Simulation summary

Formula	Space group	Case	Method	Calculated energy gap [eV]	measured
Ta₃Ni₄Be₃Si₂	C2/m	-	DFT-r2SCAN	0.00	-
B2 ScPt	-	-	DFT-PBE	0.00	band gap 0 eV (CsCl type, a metal, no gap)
NiInCl₃	Pm3̄m	-	HSE06+D3	2.14	-
Sr₂ZnTeO₆	R3̄m	-	DFT-HSE06	4.24	Sr2ZnTeO6 (C2/m): band gap 4.14 eV (powder, 298 K, diffuse reflectance)
Rb₂MgH₄	Pnma	-	an optimally tuned hybrid with spin-orbit coupling	6.92	-
Cs₂AgRhI₆	Fm3̄m	-	DFT-HSE06	0.64	-
AgSbTe₂	Fd3̄m	-	DFT-r2SCAN	0.00	AgSbTe2 (alloy, Fm-3m): band gap 0.38 eV (infrared diffuse reflectance edge)
RbPbBr₃	Cmcm	-	r2SCAN+rVV10	3.14	-
LuYTaVO₈	I4̄	-	DFT-HSE06	4.48	-
Cu₃PdO₄	P2/c	-	DFT-r2SCAN	0.51	-
Gd2CS	P63/mmc	-	DFT-PBE	0.00	-
MgHfF₆	R3̄	-	DFT-HSE06	9.86	-
InSn₄	P6/mmm	-	DFT-r2SCAN	0.00	-
ScAl3C2O2	P3m1	-	r2SCAN+rVV10	0.70	-
KPaO₃	Fd3̄m	-	DFT-HSE06	4.19	-
BaCu2O4	P42/mmc	no spin	r2SCAN+rVV10	0.95	-
Li₂ZnO₂	I2₁2₁2₁	-	DFT-r2SCAN	2.95	-
KTaS₃	P6₃mc	-	DFT-r2SCAN	0.30	-
Tc₃Rh	Pmmn	-	DFT-r2SCAN	0.00	-
ScOBr	Pmmn	-	GW (G₀W₀@r2SCAN)	6.31	-
RbNaSe	P4/nmm	-	r2SCAN+rVV10	2.57	-
Zn₇Mn₂O₉	Cm	-	r2SCAN+U	0.78	-
RhOF	P42/m	-	DD-r2SCANH with spin-orbit coupling	1.42	-
Mg₄NiSiH₄	P4̄2m	-	DFT-r2SCAN	0.00	-